Computed values

With DFT (r2SCAN), we obtain for Ga3NPAs in P3m1 (at 10 GPa) an average DOS within approximately ±0.2 eV of the Fermi level of 0.061 states/eV per atom.
With DFT-PBEsol, we obtain for MgSnO3 in P21/m a max. Γ phonon freq. (computed cell) of 697.5 cm^-1.
Calculations on NaCaAt$_3$ in P6$_3$/mmc (at 3 GPa) with DFT-PBEsol yield a lowest zone-center optical phonon frequency (negative if imaginary) of -73.01 cm^-1, a ⟨ε$_∞$⟩ of 5.024, a n$_{avg}$ (long-wavelength limit, mean over directions) of 2.241 and a birefringence Δn (n$_e$ − n$_o$) of -0.105.
With PBEsol+DMFT, we obtain for intermetallic HfTiAg in P4/nmm a largest long-lived d-shell local moment in the paramagnetic state of 0.197 μB, a highest instantaneous on-site magnetic moment of the d electrons of 1.655 μB and a mass enhancement m*/m of 1.130.
With HSE06+D3, we obtain for Se$_2$S in C2 a theoretical E$_g$^dir of 2.861 eV.
Calculations on Rb$_2$NaIrF$_6$ (rubidium sodium iridium fluoride) in Fm$\bar{3}$m with DFT-PBEsol yield a lowest zone-center optical phonon frequency (negative if imaginary) of 54.27 cm^-1.
With hybrid DFT (HSE06), we obtain for Zn$_3$HgW$_2$O$_8$ (zinc mercury tungsten oxide) in P1 an enthalpy of formation of -1.6 eV per atom.
Calculations on germanium ditelluride in P$\bar{3}$m1 with DFT (r2SCAN) yield an average DOS within approximately ±0.2 eV of the Fermi level of 0.536 states/eV per atom and an average Fermi velocity of 10.67 10⁵ m/s.
With r2SCAN+SOC, we obtain for Hg$_4$ZnSe$_2$Te$_3$ in Imm2 (remark: doubtful: it includes the strain energy of another functional's geometry) an enthalpy of formation of -0.3 eV per atom.
Calculations on intermetallic ZrNbV$_4$ in F$\bar{4}$3m with hybrid DFT (HSE06) (remark: without LO-TO splitting) yield a highest optical phonon frequency at Γ of 246 cm^-1.
Calculations on AuInGe$_2$O$_6$ in R3 with SevenNet-0 (machine-learned potential) yield a bulk modulus B$_0$ of 108 GPa.
With PET-OMat-S+D3(BJ) (machine-learned potential), we obtain for KSbTe$_2$ in P4mm an enthalpy of formation of -0.4 eV per atom.
With PET-OMat-S (machine-learned potential), we obtain for BaSrBeAs$_2$ (barium strontium beryllium arsenide) in Cmc2$_1$ a lowest zone-center optical phonon frequency (negative if imaginary) of 43.69 cm^-1.
Experimentally, MgGeN2 (Pna21) has a band gap of 4.28 eV (film, optical transmittance). Calculations on orthorhombic magnesium germanium nitride in Pna2$_1$ with hybrid DFT (HSE06) yield a theoretical bandgap of 4.1 eV.
Calculations on RbAg$_3$TeSe in P3m1 with DFT-PBEsol yield a V/N of 32 Å3/atom.
Calculations on intermetallic CaZrIr$_2$Al in I$\bar{4}$m2 with HSE12s yield a V/N of 20 Å3/atom.
With MACE-MPA-0 (machine-learned potential), we obtain for intermetallic Hf$_2$Zn$_3$Ga in Pmm2 a V/N of 17 Å3/atom.
Calculations on vanadium dichloride in C2/m with rVV10 yield a largest single-site spin moment (m$_{max}$) of 2.464 μB.
With hybrid DFT (HSE06), we obtain for ordered Hg$_{0.25}$Zn$_{0.75}$S in Cm (at 0.5 GPa) a lowest zone-center optical phonon frequency (negative if imaginary) of 36.51 cm^-1.
With TASK, we obtain for MgHgO2 in R-3m a directionally averaged hole effective mass (harmonic mean) of 1.420 m_0.
Calculations on AuAsSe$_4$ in P$\bar{1}$ with PET-OMat-S+D3(BJ) (machine-learned potential) yield a V/N of 27 Å3/atom.
With DFT (r2SCAN), we obtain for V$_4$SiSnC$_2$ in P$\bar{6}$m2 (on the lattice of V4GaSnC2) an average DOS within approximately ±0.2 eV of the Fermi level of 0.705 states/eV per atom.
With PET-MAD-S 1.6 (machine-learned potential), we obtain for Ga7Sb5As2 in R3m a lowest zone-center optical phonon frequency (negative if imaginary) of 28.35 cm^-1.
Calculations on intermetallic YAuAl$_2$ in Cmcm with SevenNet-l3i5 (machine-learned potential) (remark: without LO-TO splitting) yield a highest optical phonon frequency at Γ of 306 cm^-1.
With DFT-PBEsol, we obtain for C2GeSi5 in Pmm2 an average DOS within approximately ±0.4 eV of the Fermi level of 0.101 states/eV per atom and a max. Γ phonon freq. (computed cell) of 802.9 cm^-1.
Calculations on copper selenophosphate in P$\bar{4}$3m with DFT-PBEsol yield an enthalpy of formation of -0.1 eV per atom.
Calculations on intermetallic V$_5$Zn in Cmmm with PET-MAD-S 1.6 (machine-learned potential) (remark: without LO-TO splitting) yield a highest optical phonon frequency at Γ of 301 cm^-1.
Calculations on As4O5 in P21/m with rVV10 (remark: without LO-TO splitting) yield a highest optical phonon frequency at Γ of 687 cm^-1.
With hybrid DFT (HSE06), we obtain for Cu6ZnGe in P-6m2 an enthalpy of formation of -0.1 eV per atom.
Calculations on intermetallic BaMg in Cmcm with DFT-PBEsol yield an average DOS within approximately ±0.2 eV of the Fermi level of 1.045 states/eV per atom, an average Fermi velocity of 2.833 10⁵ m/s, a direction-averaged Drude plasma frequency of 2.266 eV and a ρ$_{0λ}$ averaged over transport directions of 32.52 10⁻¹⁶ Ω m².
With PET-OMat-S (machine-learned potential), we obtain for ordered Ba$_{0.125}$Sr$_{0.875}$Ge$_2$ in Pm a V/N of 28 Å3/atom.
Calculations on V2W in P-3m1 with DFT (r2SCAN) yield a lattice constant a of 4.259 Å, a unit cell dimension c of 2.700 Å, a ρ$_{calc}$ of 11.19 g/cc, an average nearest-neighbor distance of 2.611 Å and a mean V–neighbor distance (14 nearest neighbors) of 2.813 Å.